Calculated properties

| formula | symmetry | case | measured | theory | remark | result |
|---|---|---|---|---|---|---|
| zinc-blende BP | F-43m | neutral missing boron atom, 32-atom host supercell, B-rich regime | - | PBE+D3(BJ) | doubtful: it includes the strain energy of another functional's geometry | E_form 4.1 eV |
| open-framework Si (Si24) | Cmcm | neutral silicon vacancy (site 3 of 3), 60-atom supercell, referenced to the pure elements | - | LDA | doubtful: it includes the strain energy of another functional's geometry | E_form 3.4 eV |
| FeB-type HfSi | Pnma | - | formation enthalpy -142.26 kJ/mol | GGA-PBEsol | - | ΔHf -0.9 eV/atom |
| orthorhombic ordered Sc0.5In0.5N | Cmmm | (0 1 0)-oriented surface, slab thickness = 4.6 Å | - | GGA-PBE | doubtful | vacuum work function 3.8 eV |
| Au | - | - | volume 16.88 Å³/atom (293 K, diffraction) | PET-MAD-S 1.6 (machine-learned potential) | - | atomic volume 18 Å³ per atom |
| orthorhombic GaLiS2 | Pmn21 | - | - | AM05 | - | hole eff. mass (directional harmonic avg.) 1.060 mₑ |
| orthorhombic ZrSrO3 | Pnma | fluorine replacing oxygen (site 2 of 2), dopant: F, 4.17% | - | GGA-PBE | doubtful | total magnetization of the cell 0.374 Bohr magnetons; largest atomic spin magnetic moment 0.025 Bohr magnetons |
| ZrAlB4 | Pmmm | neutral Zr vacancy, 24-atom cell, from the pure elements | - | SevenNet-0 (machine-learned potential) | - | E_form 3.1 eV |